Computed values

PBEsol predicts that monoclinic ordered Ba2CaSn0.5Ge0.5Te4 [C2/m, no. 12] (shear strain of +4.5% between the [001] and [010] directions) has a calculated band gap Eg of 1.24 eV.

HSEsol gives NaIF6 [R-3m] a calculated minimum direct band gap of 4.983 eV and a median photon energy hν for optical transitions of 9.159 eV.

r2SCAN predicts that cubic stannic sulfide (SnS2) [Fd-3m, no. 227] (at 2 GPa) has a harmonic mean of the directional hole effective masses of 0.791 m0.

HSE06 gives tetragonal Cd4Sb2Te [I4/mmm, no. 139] a formation enthalpy of 0.21 eV atom⁻¹.

MS-PBEl predicts that orthorhombic Nb2MoO8 [Cmm2, no. 35] (at 5 GPa) has an average electron effective mass of 1.41 m0.

PBEsol predicts that PuFe3B2 [P6/mmm] (remark: doubtful) has a magnetic moment per atom of 0.48 μB per atom.

PET-OMAD-S (machine-learned potential) predicts that trigonal In3Ga2BSb6 [P3m1, no. 156] has a mean atomic volume of 29.6 Å^3/atom.

HSE06 predicts that Pb2MgSn2Te5 [R-3m] has a calculated band gap Eg of 0.68 eV.

SevenNet-0 (machine-learned potential) predicts that In5P2BiSb2 [R3m] (remark: without LO-TO splitting) has a highest-frequency Γ mode without LO–TO splitting of 305 cm^-1.

rev-vdW-DF2 predicts that tetragonal Ni2AuCuIn8 [P422, no. 89] (shear strain of +2.25% between the [001] and [110] directions) has an electronic DOS in a window of about ±0.4 eV centered on the Fermi energy of 0.428 states/eV per atom.

LDA gives trigonal CoAu2CuIn2 [P3m1, no. 156] an electronic DOS in a window of about ±0.2 eV centered on the Fermi energy of 0.619 states/eV per atom and a maximum site-projected spin moment of 0.002 Bohr magnetons.

PBEsol predicts that Li3YBi2 [P-3m1] has a lattice parameter a of 4.598 angstrom, a length of lattice vector c of 7.176 angstrom, a crystal density of 6.668 g cm⁻³ and an average nearest-neighbor distance ⟨dNN⟩ of 2.845 angstrom.

HSE06 predicts that orthorhombic NbPd6Cu [Cmmm, no. 65] (ordered Cmmm structure) (remark: doubtful: it includes the strain energy of another functional's geometry) has a formation enthalpy of -0.38 eV atom⁻¹.

r2SCAN gives Pd2Al [P63/mmc] an electronic DOS in a window of about ±0.2 eV centered on the Fermi energy of 0.271 states/eV per atom.

r²SCAN+SOC gives cubic RuRhPtAl [F-43m, no. 216] a calculated band gap Eg of 0.00 eV.

TM predicts that La3Pd4Pb4 [Immm] has an electronic DOS in a window of about ±0.4 eV centered on the Fermi energy of 0.633 states/eV per atom.

optB88-vdW gives rhombohedral Ta2W5 [R-3m, no. 166] a formation enthalpy of -0.10 eV atom⁻¹.

r2SCAN predicts that trigonal B2Al2NP3 [P3m1, no. 156] has a lattice parameter a of 3.315 angstrom, a length of lattice vector c of 11.33 angstrom, a crystal density of 2.811 g cm⁻³, an average nearest-neighbor distance ⟨dNN⟩ of 1.948 angstrom, a shortest B–neighbor distance in the first coordination shell of 1.590 angstrom and a d_max from B to its first coordination shell of 2.019 angstrom.

PBEsol gives hexagonal UPdSn [P6_3/mmc, no. 194] an electronic DOS in a window of about ±0.2 eV centered on the Fermi energy of 1.400 states/eV per atom and a spin polarization near the Fermi level of 52.15 %.

MS-B86bl predicts that LiAlO2 [P63/mmc] has a mean atomic volume of 9.9 Å^3/atom. Experiment gives LiAlO2 (P41212) a volume of 10.52 Å³/atom (diffraction).

PET-OMat-S+D3(BJ) (machine-learned potential) gives triclinic C4H8N10O8 [P-1, no. 2] (at 2 GPa) a mean atomic volume of 9.0 Å^3/atom. As measured, C4H8N10O8 (P-1) at ambient pressure has a volume of 9.79 Å³/atom (296 K, diffraction).

PBEsol gives trigonal Mg6Rh2Pt [P-3m1, no. 164] (remark: doubtful: two programs disagree under PBEsol) a real part of the complex refractive index at 193 nm of 0.930.

rVV10 gives monoclinic C6H2F4O2 [P2_1/c, no. 14] an average electron effective mass of 0.61 m0.

optB88-vdW gives hexagonal Zr3Ru3Ge2Si [P-62m, no. 189] (remark: doubtful: it includes the strain energy of another functional's geometry) a formation enthalpy of -0.77 eV atom⁻¹.

PBEsol gives tetragonal ScTiAg4 [P4/mmm, no. 123] a formation enthalpy of -0.17 eV atom⁻¹.

HSE06+BSE predicts that double perovskite strontium aluminum tantalate (uniaxially strained by +2% along [110], zero transverse strain) has an exciton binding energy (lowest direct state) of 0.715 eV, a reflectance R at λ = 589 nm of 13.87 % and a real part of the complex refractive index at 589 nm of 2.187.

PBEsol gives cubic Li2MgSn [F-43m, no. 216] an electronic DOS in a window of about ±0.2 eV centered on the Fermi energy of 0.082 states/eV per atom.

PBEsol gives 4H-zinc monoselenide (starting from P63mc structure 2) a mean atomic volume of 22.4 Å^3/atom. Measurements on ZnSe (F-43m) find a volume of 22.55 Å³/atom (diffraction).

HSE06 gives monoclinic ScAgV2O7 [C2, no. 5] (-0.8% strain applied along the [100] axis) a d_max from Ag to its first coordination shell of 2.397 angstrom and an average strain perpendicular to the loading direction of 0.318 %.

LDA predicts that BaBiPS4 [C2/m] (on the lattice of BaBiBS4) has an electronic DOS in a window of about ±0.4 eV centered on the Fermi energy of 0.225 states/eV per atom.

HSEsol predicts that NiAlCl6 [C2/m] (+1.5% biaxial strain in the (100) plane) has a magnetic moment per atom of 0.12 μB per atom.

GFN1-xTB (tight binding) gives tetragonal Pb3CdSe4 [P4/mmm, no. 123] (uniaxially strained by -4.5% along [110], zero transverse strain) a strain energy of 40.19 meV per atom and a uniaxial stress σ (positive in tension) of -11.86 GPa.